First-principles data

We ran r²SCAN on Hf2In2N (P-3m1) and found that its mean atomic volume is 18 Å3/atom. When NaSbTe2 (Fd-3m) is calculated with r²SCAN+rVV10, the mean atomic volume is 31 Å3/atom. When Zr3Al (Pm-3m) is calculated with r²SCAN, the mean atomic volume is 21 Å3/atom. In experiments on it, the volume is 21.18 Å³/atom (diffraction). We ran r²SCAN on BaRuO3 (P321) and found that its mean atomic volume is 15 Å3/atom. In experiments on BaRuO3 (R-3m), the volume is 13.78 Å³/atom (diffraction). When LiCoGa2 (Fm-3m) is calculated with r²SCAN+rVV10, the mean atomic volume is 12 Å3/atom. We ran r²SCAN on Y3NiSb3 (P3m1) and found that its mean atomic volume is 26 Å3/atom. When Ru8Os8Si16H (I4mm) (no spin) is calculated with r²SCAN, the mean atomic volume is 12 Å3/atom. When Be2SiC2 (Pmm2) is calculated with r²SCAN, the mean atomic volume is 8 Å3/atom. We ran r²SCAN on La2RhO4 (Cmce) and found that its mean atomic volume is 15 Å3/atom. When Na3TaO4 (Pnma) is calculated with r²SCAN+rVV10, the mean atomic volume is 13 Å3/atom. We ran r²SCAN on YAgO2 (R-3m) and found that its mean atomic volume is 16 Å3/atom. We ran r²SCAN on MgZr3Al3 (P-6m2) and found that its mean atomic volume is 20 Å3/atom. When Ca4LaAsTe4 (I4/m) is calculated with r²SCAN+rVV10, the mean atomic volume is 31 Å3/atom. When Nb4C3 (C2/c) is calculated with r²SCAN+rVV10, the mean atomic volume is 13 Å3/atom. When Na2PbS2 (P-3) is calculated with r²SCAN, the mean atomic volume is 25 Å3/atom. When SnPO4 (P21/c) is calculated with r²SCAN, the mean atomic volume is 13 Å3/atom. We ran r²SCAN+U on MoP2O6 (C2/c) and found that its mean atomic volume is 14 Å3/atom. We ran r²SCAN+rVV10 on WB2S4 (P-6m2) and found that its mean atomic volume is 17 Å3/atom. When ZnBeSe2 (I-42d) is calculated with HSE06, the mean atomic volume is 20 Å3/atom. We ran r²SCAN on LiSr2TeF3 (P4/nmm) and found that its mean atomic volume is 19 Å3/atom. We ran r²SCAN on CoCuGa2Ge (P3m1) and found that its mean atomic volume is 14 Å3/atom. We ran r²SCAN on Al2WO6 (P-31m) and found that its mean atomic volume is 9 Å3/atom. When Ba2CaGa2N4 (Pnna) is calculated with r²SCAN+rVV10, the mean atomic volume is 17 Å3/atom. When BiIn3(BO3)4 (R-3c) is calculated with r²SCAN, the mean atomic volume is 11 Å3/atom.